Calculated properties

PuF3 (P6_3/mmc) by DFT-r2SCAN => volume 13 Å³/atom
BaCa6O(PO4)4 (R-3m) by DFT-r2SCAN => volume 13 Å³/atom [experiment: BaCa6O(PO4)4 (C2/m): volume 13.06 Å³/atom (294 K, diffraction)]
ZnNiF4 (Cmmm) by r2SCAN+U => volume 11 Å³/atom
Bi3SeS3 (P2_1/m) by r2SCAN+rVV10 => volume 28 Å³/atom
Hg2CdSeS2 (Cmc2_1) by r2SCAN+rVV10 => volume 26 Å³/atom
Sr4Bi6O19 (I23) by DFT-r2SCAN => volume 16 Å³/atom
ordered In0.5Ga0.5AlO3 (C2/c) by DFT-r2SCAN => volume 12 Å³/atom
CuCd2GaS4 (Cm) by DFT-r2SCAN => volume 22 Å³/atom
SrI2·H2O (Pnma) by DFT-r2SCAN => volume 24 Å³/atom
Ba3Sc2S6 (I4/mmm) by r2SCAN+rVV10 => volume 27 Å³/atom
K2LiVO4 (C2/m) by DFT-r2SCAN => volume 15 Å³/atom [experiment: volume 15.24 Å³/atom (diffraction)]
Cu2CdSnSe2S2 (C2) by DFT-r2SCAN => volume 23 Å³/atom